crystal & symmetry & expt. & theory & remark & formation energy [eV per atom] \\
\hline
CdSnBi2 & P4/mmm & - & rVV10 & - & 0.1 \\
La2RhIn4Si2 & I4/mmm & - & r2SCAN & - & -0.6 \\
Zr3Pd & Pm-3n & - & TM & - & -0.3 \\
GeBi2Te4 & I-4m2 & GeBi2Te4 (R-3m): formation enthalpy -149.8 kJ/mol (powder, 298 K, EMF of concentration cells) & r2SCAN & - & -0.1 \\
ordered Ni3Sn0.25Si0.75 & P4/mmm & - & BEEF-vdW & - & -0.4 \\
Ca3Y2MoO9 & P-3m1 & - & PBEsol & - & -2.8 \\
perovskite KZnF3 & Pm-3m & - & AM05 & - & -2.5 \\
VNbO4 & P-4m2 & - & PBEsol & - & -2.4 \\
PdPtFe6 & P-6m2 & - & r2SCAN & - & 0.0 \\
Ir7Sn & Fm-3m & - & PBEsol & - & 0.0 \\
TaRu4NiAl2 & R-3m & - & HSE06 & doubtful: it includes the strain energy of another functional's geometry & -0.6 \\
BaRa2In3Si3H3 & R3 & - & rMS-RPBEl & - & -0.3 \\
CuMoO4 (copper molybdate) & Cmcm & CuMoO4 (P-1): formation enthalpy -225 kcal/mol (298 K) & r2SCAN & - & -1.6 \\
ordered In0.5Ga0.5N & R-3m & - & RPA@r2SCAN & - & 0.0 \\
SrNa2SiTe4 & I222 & - & PET-MAD-S 1.6 (machine-learned potential) & - & -1.0 \\
Ta3TiC2Pb2 & P3m1 & - & r2SCAN & - & -0.4 \\
Co3Au3Ag2 & Pm & - & MACE-MPA-0 (machine-learned potential) & - & 0.3 \\
Hf3SnS5Te3 & P3m1 & - & optB88-vdW & - & -1.2 \\
ordered Cd0.25Zn0.75Se0.5Te0.5 & Pmm2 & - & PET-OMat-S+D3(BJ) (machine-learned potential) & - & -0.5 \\
Au2AlBSe4 & I-4 & - & PBEsol & - & -0.2 \\
ordered Sr0.5Ca0.5NiAl3 & Amm2 & - & PET-OMat-S (machine-learned potential) & - & -0.4 \\
CsTlRuBr6 & P4/nmm & - & PBEsol & - & -0.9 \\
Ni7Sn & Fm-3m & - & GAM & doubtful: it includes the strain energy of another functional's geometry & -0.1 \\
Sr4Rh2Au2CN & I4/mmm & - & PBEsol & - & -0.5 \\
CsTcI6 & R-3m & - & PBEsol & - & -0.6 \\
Sr2LuSbO6 & C2/m & - & LDA & doubtful: it includes the strain energy of another functional's geometry & -3.0 \\
SnCd3SeTe3 & Amm2 & - & r2SCAN & - & -0.4 \\
K2TiN2 & P-3m1 & - & PET-MAD-S 1.6 (machine-learned potential) & - & -0.5 \\
Cd3Zn3S2Se4 & Cm & - & MACE-MPA-0 (machine-learned potential) & - & -0.7 \\
Zr4RuGa & P4/mcc & - & PET-OMat-S (machine-learned potential) & - & -0.4 \\
Ti3Ga2 & P4/mbm & - & PBEsol & - & -0.4 \\
SrMg2PbGe & I4mm & - & r2SCAN & - & -0.5 \\